Computed values

In experiments on SnSSe (alloy, P-3m1), the band gap is 1.59 eV (nanostructure, diffuse reflectance). HSE06+D3 predicts that SnSSe [#31] has a calculated band gap of 1.56 eV.